Simulation summary

DFT-PBEsol predicts that Ba₂PdO₃ (Immm) (+3% (001) biaxial strain, out-of-plane dimension fixed) has a DOS near E_F (about ±0.2 eV) of 0.192 states/eV per atom, a strain-induced change in total energy of 20.16 meV/atom and a ⟨σ_∥⟩ (tension positive) of 5.890 GPa.
LAK predicts that β-CsCl (remark: without LO-TO splitting) has a highest phonon wavenumber at q = 0 (without LO–TO splitting) of 116 1/cm. Experiment gives CsCl (Pm-3m) a highest zone-centre phonon of 101 cm⁻¹ (film, far-infrared transmission).
r2SCAN+rVV10 gives InAlBN3 (P3m1) (remark: without LO-TO splitting) a highest phonon wavenumber at q = 0 (without LO–TO splitting) of 1113 1/cm.
rVV10+U predicts that NaLaTi2O6 (P4/mmm) (-2.4% uniaxial strain along [010]) has a calculated lowest direct band-gap energy E_dir of 2.752 eV.
DFT-r2SCAN predicts that ordered Hf₀.₂₅Zr₀.₂₅Ti₀.₅O₂ (I4̄m2) (remark: doubtful: it includes the strain energy of another functional's geometry) has an E_form of -3.51 eV per atom.
HSE06@PBE gives Li₂CaGeO₄ (I4̄2m) (-1.5% (001) biaxial strain, out-of-plane dimension fixed) a calculated lowest direct band-gap energy E_dir of 6.390 eV.
DFT-PBE predicts that BaSrZr2O6 (P4/mmm) (-2.4% biaxial strain in the (110) plane) has a directionally averaged hole effective mass (harmonic mean) of 1.253 m₀ and a ⟨σ_∥⟩ (tension positive) of -7.926 GPa.
revPBE+SOC predicts that Cd2Sn2S3Te (Pmmm) (at 4 GPa) has a calculated band gap of 0.00 eV.
optB88-vdW gives CoAl (Imma) a maximum local spin moment of 0.000 μB.
HSE06@PBE gives ordered HfSn₀.₅Ge₀.₅O₄ (Cmmm) (+1% (001) biaxial strain, out-of-plane dimension fixed) a calculated lowest direct band-gap energy E_dir of 3.677 eV.
HSE06@PBE gives ordered Ba₀.₅Ca₀.₅F₂ (P4/mmm) (+3% equibiaxial strain in (001)) a calculated band gap of 8.28 eV.
DFT-PBEsol predicts that ordered AlP₀.₅Sb₀.₅ (P4̄m2) (Pm-ordered, unlike-pair fraction 67%) has a density of 3.494 g/cc and a mean NN distance of 2.473 Å.